First-principles data

[PBE] Sn4Ge2SeTe5 (space group P3m1), -1.5% (0001) biaxial strain: mean atomic volume = 30.1 Å^3/atom
[MACE-MPA-0 (machine-learned potential)] ordered Ga0.2Al0.8As0.8Sb0.2 (space group R3m): mean atomic volume = 24.4 Å^3/atom
[GFN1-xTB (tight binding)] Ge2Si (space group I4/mmm): mean atomic volume = 21.1 Å^3/atom
[PBEsol] Ni4Ti3 (space group R-3): mean atomic volume = 12.6 Å^3/atom; vs experiment: volume = 13.03 Å³/atom (293 K, diffraction)
[RPBE+D3] ordered GaTe0.25Se0.5S0.25 (space group P3m1), -1.2% (0001) biaxial strain: mean atomic volume = 25.7 Å^3/atom
[PBE] Co4LuB4 (space group P42/nmc): mean atomic volume = 9.5 Å^3/atom
[PBEsol] Ag7LiO4 (space group C2/m): mean atomic volume = 16.5 Å^3/atom
[r²SCAN] ordered Si0.5Ge0.25Sn0.25 (space group P-4m2), uniaxially strained by -2% along [001]: mean atomic volume = 24.0 Å^3/atom
[r2SCAN+rVV10] Pt2Si (space group P63/mmc), 12 GPa: mean atomic volume = 14.0 Å^3/atom; vs experiment: Pt2Si (I4/mmm) at ambient pressure: volume = 15.49 Å³/atom (diffraction)
[PBEsol] YAgCs2Cl6 (space group Fm-3m), uniaxially strained by +1.5% along [001]: mean atomic volume = 29.7 Å^3/atom
[PBEsol] CoB (space group Pnma), uniaxially strained by +1% along [100]: mean atomic volume = 7.5 Å^3/atom; vs experiment: unstrained CoB (Pnma): volume = 7.86 Å³/atom (diffraction)
[PBEsol] NbTi3Si2Ge2 (space group Pmmm), 16 GPa: mean atomic volume = 13.8 Å^3/atom